{"compound": "ordered Sc0.25In0.5Ga0.25N", "space_group": "Pmm2", "method": "PBEsol", "remark": "doubtful: the gap is so narrow that the bands may be crossed or inverted", "theoretical minimum direct energy gap [eV]": 0.298}
{"compound": "Sr2CuInO3S", "space_group": "P4/nmm", "system": "+1.6% biaxial strain in the (001) plane, other dimensions held", "expt.": "unstrained Sr2CuInO3S (P4/nmm): band gap 2.29 eV (powder, diffuse reflectance)", "method": "PBEsol", "theoretical minimum direct energy gap [eV]": 0.535}
{"compound": "RuTeSe", "space_group": "Pmn21", "method": "TASK", "theoretical minimum direct energy gap [eV]": 1.270}
{"compound": "ordered Sn0.25Ge0.75S", "space_group": "Pm", "system": "+1.2% biaxial strain in the (001) plane", "expt.": "Sn0.25Ge0.75S (Pnma): smallest direct gap 1.43 eV (nanostructure, diffuse reflectance)", "method": "r2SCAN", "theoretical minimum direct energy gap [eV]": 1.635}
{"compound": "B7N5P2", "space_group": "I-4m2", "system": "at 10 GPa", "method": "mBJ", "theoretical minimum direct energy gap [eV]": 1.860}
{"compound": "LiCdAlS3", "space_group": "Cm", "method": "DD-r²SCANH", "theoretical minimum direct energy gap [eV]": 4.316}
{"compound": "NaAg3ZrSe4", "space_group": "P-43m", "system": "+1% biaxial strain in the (111) plane", "method": "M08-HX", "theoretical minimum direct energy gap [eV]": 4.929}
{"compound": "Ag2Cu2TiS4", "space_group": "I-42m", "method": "HISS", "theoretical minimum direct energy gap [eV]": 3.213, "directionally averaged hole effective mass (harmonic mean) [m₀]": 1.020, "Hill-averaged shear modulus GH [GPa]": 22.51, "VRH Young's modulus [GPa]": 59.62, "single-crystal elastic constant C11 [GPa]": 93.72, "single-crystal elastic constant C12 [GPa]": 34.47}
{"compound": "SO2 (sulfurous anhydride)", "space_group": "Ama2", "method": "HSE06", "theoretical minimum direct energy gap [eV]": 6.402}
{"compound": "MgCN2 (magnesium carbodiimide)", "space_group": "P63/mmc", "system": "-3.6% uniaxial strain along [1-100]", "method": "WC", "theoretical minimum direct energy gap [eV]": 3.879}
{"compound": "BeZn3SeTe3", "space_group": "R3m", "method": "GW (G0W0 from HSE06)", "theoretical minimum direct energy gap [eV]": 2.404}
{"compound": "InPS3Se", "space_group": "P1", "system": "+1.5% uniaxial strain along [001]", "method": "evGW@r²SCAN", "theoretical minimum direct energy gap [eV]": 4.051}
{"compound": "orthorhombic CZSiS", "expt.": "smallest direct gap 3.48 eV (wurtz-stannite, single crystal, E parallel to c, extrapolated to 0 K, piezoreflectance)", "method": "r²SCAN+D3(BJ)-ATM", "theoretical minimum direct energy gap [eV]": 1.788}
{"compound": "BaLa2SnO6", "space_group": "R3", "system": "+3% uniaxial strain along [0001]", "method": "RS-DDH", "theoretical minimum direct energy gap [eV]": 5.679}
{"compound": "stannite-type copper zinc tin selenide", "system": "+2% biaxial strain in the (110) plane", "expt.": "unstrained Cu2ZnSnSe4 (tetragonal (kesterite or stannite), I-4): band gap 0.95 eV (300 K, spectroscopic ellipsometry)", "method": "HISS", "theoretical minimum direct energy gap [eV]": 1.077, "strain energy [meV/atom]": 7.263, "mean in-plane stress σ∥ (positive = tensile) [GPa]": 2.479}
{"compound": "Ga2Al3N5", "space_group": "R3m", "system": "-1.2% biaxial strain in the (0001) plane", "expt.": "Ga2Al3N5 (alloy, P63mc): band gap 5.0 eV (film, 10 K, band-edge photoluminescence peak)", "method": "GW (G0W0 from r²SCAN)", "theoretical minimum direct energy gap [eV]": 4.605}
{"compound": "SrCaZrPbO6", "space_group": "R3", "system": "+1.6% uniaxial strain along [1-100]", "method": "evGW0@PBEsol", "theoretical minimum direct energy gap [eV]": 3.857}
{"compound": "Mg2PN3", "space_group": "Cmc21", "method": "LDA", "theoretical minimum direct energy gap [eV]": 4.524}
{"compound": "Y2SSe2", "space_group": "Immm", "system": "+3% biaxial strain in the (100) plane", "method": "r2SCAN", "theoretical minimum direct energy gap [eV]": 1.936}
{"compound": "NaInSe2", "space_group": "C2", "system": "on the lattice of NaInS2", "method": "HSE06", "theoretical minimum direct energy gap [eV]": 2.287}
{"compound": "InB3N3P", "space_group": "R3m", "method": "GW (G0W0 from HSE06)", "theoretical minimum direct energy gap [eV]": 1.582}
{"compound": "LiCuGa2Se2S2", "space_group": "C2", "system": "+2.4% biaxial strain in the (010) plane", "method": "DD-RSH-CAM", "theoretical minimum direct energy gap [eV]": 3.050}
{"compound": "Ga2Te5 (digallium pentatelluride)", "space_group": "I4/m", "system": "-2.4% uniaxial strain along [001]", "expt.": "Ga2Te5 (I4/m): smallest direct gap 1.36 eV (film, optical absorption corrected for scattering)", "method": "DD-r²SCANH+SOC", "theoretical minimum direct energy gap [eV]": 1.664}
{"compound": "ordered Cd0.75Zn0.25S", "space_group": "P-4m2", "method": "HSE06", "theoretical minimum direct energy gap [eV]": 2.315}